* Ba4Bi2S [I4/mmm], at 4.5 GPa: hybrid DFT (HSE06) computed smallest direct gap 1.011 eV, hole effective mass (harmonic mean over directions) 0.491 m₀
* rhombohedral Ag₃TeS₃F [R3m]: DFT (PBEsol) compression modulus 41 GPa
* tetragonal Sb₂Te₃ [I4₁md]: DFT (r2SCAN) (remark: doubtful: it relaxed to a cell whose proportions differ from the given one's by over 8%) atomic volume 41 A^3/atom [measured: Sb2Te3 (R-3m): volume = 31.24 Å³/atom (diffraction)]
* scheelite LuNbO₄ [I4₁/a], +2.4% (001) biaxial strain: hybrid DFT (HSE06) lattice parameter a 5.269 Å, c-axis lattice parameter 10.71 Å, mass density 7.411 g/cm3, ⟨dNN⟩ 1.948 Å, shortest Nb–neighbor distance in the first coordination shell 1.870 Å, maximum first-shell bond length around niobium 1.870 Å
* rhombohedral Ga₇N₂As₃Sb₂ [R3m]: DFT (PBEsol) electronic density of states near the Fermi level (within about 0.4 eV) 0.161 states/eV per atom
* Ba3SrGe2O6 [P-3m1], -1% biaxial strain in the (10-10) plane: rSCAN (remark: doubtful) conduction-band effective mass 0.97 m₀
* monoclinic Mo₄SSe₃Te₄ [Cm], pressure: 6 GPa: PBE0@PBE computed band gap Eg 1.3 eV
* tetragonal Sc₂MnAuC [P4/mmm]: DFT (PBEsol) (remark: not the ground state) shear sound speed (polycrystalline) 3.053 km/s, ΘD (elastic) 404.4 K
* tetragonal Zn₅Mn₂Sb [I4mm]: DFT (r2SCAN) (remark: not the ground state) net magnetic moment μ 0.0 μB/atom
* tetragonal SrIr₂Si₂ [I4/mmm], +1.5% [100] uniaxial strain: DFT (PBEsol) atomic volume 18 A^3/atom
* Pt5NiGeSi2 [I-4m2]: AM05 electronic density of states near the Fermi level (within about 0.2 eV) 0.322 states/eV per atom
* triclinic Zr₁₀CrW [P-1], -0.8% (001) biaxial strain: DFT (r2SCAN) atomic volume 21 A^3/atom